Computed values

compound; space group; case; theory; remark; result; experimental value
wurtzite BeO; P63mc; -; PET-OMat-S+D3(BJ) (machine-learned potential); -; volume 6.9 Å³ per atom; volume 6.90 Å³/atom (diffraction)
UAuCu4; F-43m; -; DFT-PBEsol; not the ground state; "lattice constant a 7.020 Å; density 13.23 g/cm³; mean distance to the nearest neighbour 2.613 Å"; a = 7.079 Å (AuBe5 type, annealed 8 days at 727 C, X-ray diffraction)
ReSnS4; P2/m; on the lattice of SnReSe4; r²SCAN+rVV10; -; theoretical band gap 0.00 eV; -
SnCoV2; Immm; -; DFT (r2SCAN); -; energy of formation -0.02 eV per atom; -
TaAgO3; C2/m; at 3 GPa; HSE06+BSE; -; "binding energy of the lowest direct exciton 0.555 eV; refractive index at 589 nm with excitons 2.280"; -
NbHfF6; Fm-3m; +1% biaxial strain in the (111) plane; CHGNet 0.3.0 (machine-learned potential); -; volume 19.0 Å³ per atom; -
Ga2In2Te3O3; Cm; -; rev-vdW-DF2; -; volume 22.9 Å³ per atom; -
Na2CoF6; Fm-3m; -; DFT (LDA); -; "density of states within about 0.2 eV of the Fermi level 0.756 states/eV per atom; spin polarisation near the Fermi level -100 %; largest spin moment on one atom 0.841 μB"; -
CaLiBN2; I-4m2; -; r²SCAN+rVV10; doubtful; hole mass (harmonic mean over directions) 3.334 m_e; -
MoY6O12; R-3; -; r²SCAN+D3(BJ); without LO-TO splitting; top optical phonon 767 cm⁻¹; -
C10H2F4O2S; P-1; at 2 GPa; DD-RSH-CAM; -; theoretical band gap 5.88 eV; -
Ce3Ni2B2N3; I4/mmm; -1% biaxial strain in the (001) plane; DFT (r2SCAN); -; strain normal to the (001) plane 0.644 %; -
α-PbO; P4/nmm; +2% uniaxial strain along [110]; LDA (VWN); -; theoretical band gap 1.23 eV; unstrained PbO (tetragonal alpha-PbO, P4/nmm): band gap 1.9 eV (optical measurement)
Al3Cr4Hf; P4/mmm; -; DFT-PBEsol; -; "transverse speed of sound in a polycrystal 3.600 km/s; elastic Debye temperature 488.6 K"; -
InB3N3P; Imm2; -; rev-vdW-DF2; -; density of states within about 0.2 eV of the Fermi level 0.278 states/eV per atom; -
Al2Ga2Se3S; P3m1; -; rev-vdW-DF2; -; volume 24.2 Å³ per atom; -